Calculated properties

crystal	space group	system	functional	remark	result	experimental value
WGeSi	I4mm, tetragonal	point defect Al_Si, 1 out of 9	r²SCAN+SOC	-	density of states within about 0.4 eV of the Fermi energy 0.185 states/eV per atom	-
VSiC2	P6_3mc, hexagonal	point defect v_C^0 (next to 3 Si and 1 V), 32-atom supercell	DFT-LDA	-	density of states within about 0.4 eV of the Fermi energy 0.551 states/eV per atom	-
Pt5Rh3 intermetallic	I4/mmm, tetragonal	-	DFT (PBEsol)	doubtful: the average over energy may be far from the value at the Fermi level itself, and can even change the other way	density of states within about 0.4 eV of the Fermi energy 1.573 states/eV per atom	-
titanium tin selenide TiSnSe4	P-3m1, trigonal	point defect V_Sn^0, 24-atom supercell	DFT-LDA	-	density of states within about 0.4 eV of the Fermi energy 0.352 states/eV per atom	-
alpha-tungsten	-	-	r2SCAN meta-GGA	-	density of states within about 0.4 eV of the Fermi energy 0.428 states/eV per atom; direction-averaged Drude plasma frequency 7.663 eV; orientationally averaged ρλ figure of merit 8.660 10⁻¹⁶ Ω m²	plasma energy = 6.4 eV; W (Im-3m): product of resistivity and mean free path = 10.1 10⁻¹⁶ Ω m² (film, by Fuchs' model, Fuchs-Sondheimer fit of resistivity against thickness)
Ga3AlN3As	P3m1, trigonal	point defect O_N (site 3 of 3), 1 out of 12	DFT (PBEsol)	-	density of states within about 0.4 eV of the Fermi energy 0.149 states/eV per atom	-
ordered Hf0.625Zr0.375Si	C2, monoclinic	-	r2SCAN meta-GGA	-	density of states within about 0.4 eV of the Fermi energy 0.299 states/eV per atom	-
ScCd3 intermetallic	P6_3/mmc, hexagonal	point defect Cd_i^0, 24-atom supercell	DFT (PBEsol)	-	density of states within about 0.4 eV of the Fermi energy 0.513 states/eV per atom	-